Calculated properties

NaCl-type aluminium arsenide, neutral aluminum-site vacancy (VAl), 54-atom cell | DFT (r2SCAN) | DOS within ~0.4 eV of E<sub>F</sub> 0.370 states/eV per atom
S (P3121), As substituting for S, under +1.5% of biaxial strain in the (0001) plane, 1 in 24 | DFT (r2SCAN) | M<sub>tot</sub> per cell 1 Bohr magnetons | largest atomic spin magnetic moment 0.315 Bohr magnetons
lanthanum hexaboride (Pm-3m, No. 221), carbon at the boron position (CB), 1 in 24 | DFT (PBEsol) | lattice parameter a 4.115 Å | ⟨d<sub>NN</sub>⟩ (dopant site, 5-fold coordination) 1.676 Å | relative change in volume per atom -1.222 %
beta-tin-type InSb (I-4m2) | DFT (PBE) | cell volume per atom 28 A^3/atom; vs measured: InSb (F-43m): volume 33.85 Å³/atom (diffraction)